Calculated properties

The (001) facet of pyrite-type osmium diselenide (11.9 Å film) was studied in PW91 (remark: doubtful: it includes the strain energy of another functional's geometry), where its surface energy equals 1.15 J/m2.

SnSi2 (P3m1) was studied in r2SCAN+rVV10, where its calculated smallest direct gap equals 0.358 eV.

spinel MnIn2O4 was studied in DFT-PBEsol (remark: not the ground state), where its density equals 6.315 g/cm³, its mean distance to the nearest neighbour equals 2.106 Å, its lattice constant a equals 9.017 Å and its mean distance from Mn to its 4 nearest neighbours equals 2.075 Å. Experiment gives it a = 9.007 Å (powder).

Within PBE0@PBE, the (100) surface of Ga2Al3As5 (Imm2) (4.1 Å film) (remark: doubtful: the k-points may have missed a band edge, or a crossing of bands) is found to have a calculated band gap of 3.16 eV.